DFT results

Compound	Symmetry	System	lab value	Theory	Remark	Result
LaLuO3 (lanthanum lutetium oxide)	P2/c	(2+2) SL	-	PBEsol	-	electron effective mass 1.71 m_e
TaRuSi	P-6m2	-	-	PET-OMat-S (machine-learned potential)	-	bulk modulus 223 GPa
In2AlGaN3As	P3m1	2 + 2 superlattice	-	PBEsol	-	theoretical band gap 0.00 eV
PdAu	Fd-3m	(2+2) SL	-	EAM (force field)	-	volume 16.1 Å³/atom
Sc2NiPd	P4/mmm	3 + 3 superlattice	-	PBEsol	-	density of states within about 0.4 eV of the Fermi level 0.729 states/eV per atom
RbScS2	R3m	-	-	HSE06	-	electron effective mass 0.72 m_e
Zn2Cd2SeTe3	R3m	2 + 2 superlattice	-	PBEsol+U	-	electron effective mass 0.07 m_e
AgO (silver(II) oxide)	C2/m	-	-	r2SCAN+D3(BJ)	-	reflectance at 589 nm 37.21 %; refractive index at 589 nm 1.993; extinction coefficient at 589 nm 1.933; refractive index at 193 nm 1.407; extinction coefficient at 193 nm 0.782
Ni2B	I4/mcm	-	volume = 8.82 Å³/atom (diffraction)	PBEsol	-	volume 8.5 Å³/atom
ordered Ta2Mo0.5W0.5Fe	P4/mmm	(1+1) SL	-	MACE-MPA-0 (machine-learned potential)	-	volume 15.8 Å³/atom
MnPtSe2S2	P2_1/m	(2+2) SL	-	r2SCAN+rVV10	-	formation energy -0.59 eV/atom
In2SeSH2	Pm	2 + 2 superlattice	-	M05	-	theoretical band gap 3.25 eV
LaCeAu2Sb2Bi2	Pmm2	(1+1) SL	-	MACE-MPA-0 (machine-learned potential)	-	bulk modulus 60 GPa
CrMnAsP	P21	2 + 2 superlattice	-	SevenNet-0 (machine-learned potential)	-	formation energy -0.47 eV/atom
MoNi3Pd4	P-4m2	-	-	BLYP	doubtful: it includes the strain energy of another functional's geometry	formation energy 0.09 eV/atom
SrNiCu2	R3m	-	-	PBEsol	-	formation energy -0.03 eV/atom